Calculated properties

When bcc Fe in No. 229 (ε_biax = +2% in the (001) plane) is calculated with DFT-LDA, the magnetic moment per atom is 1.98 μ_B/atom. Experimentally, unstrained Fe (Im-3m) has a saturation moment per atom of 2.22 μB (magnetization). When HfVO4 in No. 7 (ε_biax = +1.5% in the (010) plane) is calculated with GGA-PBE, the magnetic moment per atom is 0.17 μ_B/atom. When Sr2RuSnO6 in No. 123 is calculated with r2SCAN meta-GGA (remark: doubtful), the magnetic moment per atom is 0.21 μ_B/atom. When Bi2RuVO6 in No. 123 is calculated with GGA-PBEsol, the magnetic moment per atom is 0.06 μ_B/atom. We ran r2SCAN meta-GGA on GdGaAl2O6 in Cm and found that its magnetic moment per atom is 0.70 μ_B/atom. When TaCrC2 in P4/mmm (on the lattice of TaMoC2) is calculated with GGA-PBE, the magnetic moment per atom is 0.58 μ_B/atom. We ran GGA-PBEsol on MoFeNi2P2 in No. 38 (ε_biax = -1% in the (001) plane) and found that its magnetic moment per atom is 0.28 μ_B/atom. We ran revPBE on Fe2Co3Ni3 in No. 115 (ε_biax = +2.25% in the (001) plane) and found that its magnetic moment per atom is 1.50 μ_B/atom. When FePt3Pd2 in No. 47 (constrained to the FePt3Ni2 lattice) is calculated with GGA-PBE, the magnetic moment per atom is 0.60 μ_B/atom. We ran r2SCAN meta-GGA on BaP2Cr2O8 in No. 1 and found that its magnetic moment per atom is 0.61 μ_B/atom. When Cu2Co2AsSb in No. 99 is calculated with GGA-PBEsol, the magnetic moment per atom is 0.00 μ_B/atom. When Cu2MnSnTe4 in No. 121 is calculated with GGA-PBE, the magnetic moment per atom is 0.57 μ_B/atom. We ran AM05 on ZrTi3VN5 in I4mm and found that its magnetic moment per atom is 0.04 μ_B/atom. We ran DFT-LDA on VReSe4 in P-6m2 and found that its magnetic moment per atom is 0.00 μ_B/atom. We ran DFT-LDA on L10 NiFe in No. 123 (uniaxially strained by -0.75% along [001]) and found that its magnetic moment per atom is 1.60 μ_B/atom. Measurements on unstrained Fe0.5Ni0.5 (alloy, Fm-3m) find a saturation moment per atom of 1.56 μB (single crystal, 300 K, disordered, volume magnetization). When Ni7Ga2Ge2 in P-6m2 is calculated with GGA-PBE, the magnetic moment per atom is 0.00 μ_B/atom. We ran RPBE on MnSbO3 in R3m (-2% biaxial strain in the (0001) plane) and found that its magnetic moment per atom is 0.80 μ_B/atom. When EuHg2Cd2 in P42/mnm is calculated with PBE+U, the magnetic moment per atom is 1.46 μ_B/atom. When Rb2Fe3O4 in No. 15 is calculated with PBE+U, the magnetic moment per atom is 0.00 μ_B/atom. When rhombohedral BiFeO3 in R3c (+1% biaxial strain in the (0001) plane) is calculated with GGA-PBEsol, the magnetic moment per atom is 0.00 μ_B/atom. Measurements on BiFeO3 (perovskite) find a saturation moment per atom of 0.01 μB (in a saturating field, 5 K, weak ferromagnetism of canted antiferromagnet, epitaxial film, SQUID magnetometry). When MoFeNi2 in No. 47 is calculated with GGA-PBEsol, the magnetic moment per atom is 0.00 μ_B/atom. When L12 Fe3Pt is calculated with GGA-PBE, the magnetic moment per atom is 2.00 μ_B/atom. Measurements on Fe0.75Pt0.25 (alloy, Fm-3m) find a saturation moment per atom of 2.27 μB (experiment). We ran GGA-PBE on Mn2InSb in No. 187 and found that its magnetic moment per atom is 1.12 μ_B/atom. When BaNb4V2O16 in No. 38 is calculated with PBE+U, the magnetic moment per atom is 0.00 μ_B/atom.